When a sheet of Sb2Te3 (+1% biaxial strain in its plane) is calculated with PET-OMAD-S+D3(BJ) (machine-learned potential), the lowest zone-center optical phonon frequency (negative if imaginary) is 47.56 cm⁻¹.

We ran PBE+D3 on ordered Cd0.5Zn0.5S0.5Se0.5 (#25) (biaxially strained by +2.25% in the (100) plane) and found that its lowest zone-center optical phonon frequency (negative if imaginary) is 60.33 cm⁻¹.

When rock-salt lithium chloride (#225) (uniaxial strain ε = +0.8% along [001]) is calculated with DFT-PBEsol, the lowest zone-center optical phonon frequency (negative if imaginary) is 189.8 cm⁻¹, the mean clamped-ion dielectric constant is 3.076, the orientationally averaged refractive index in the long-wavelength limit is 1.754 and the birefringence n∥ − n⊥ relative to the optic axis is 0.003. Experimentally, unstrained LiCl (Fm-3m) has an electronic permittivity of 2.78 and a refractive index of 1.662 (at 589.3 nm, immersion method).

We ran DFT-PBE on sodium peroxide (NaO) (#71) (-3.6% biaxial (010) strain at constant perpendicular cell length) and found that its lowest zone-center optical phonon frequency (negative if imaginary) is 214.1 cm⁻¹, its mean clamped-ion dielectric constant is 2.394 and its orientationally averaged refractive index in the long-wavelength limit is 1.547.

When SnRh (#194) (same cell size and shape as PtSn) is calculated with CHGNet 0.3.0 (machine-learned potential) (remark: doubtful: it relaxed to a cell whose proportions differ from the given one's by over 8%), the lowest zone-center optical phonon frequency (negative if imaginary) is 54.82 cm⁻¹.

When AlCaAgAs2 (#47) is calculated with PET-OMat-S (machine-learned potential), the lowest zone-center optical phonon frequency (negative if imaginary) is -121.4 cm⁻¹.

When Ge5Si (#164) (biaxially strained by -3% in the (0001) plane) is calculated with DFT-PBEsol, the lowest zone-center optical phonon frequency (negative if imaginary) is 37.75 cm⁻¹.

We ran CHGNet 0.3.0 (machine-learned potential) on cuprite copper(I) oxide and found that its lowest zone-center optical phonon frequency (negative if imaginary) is 45.20 cm⁻¹.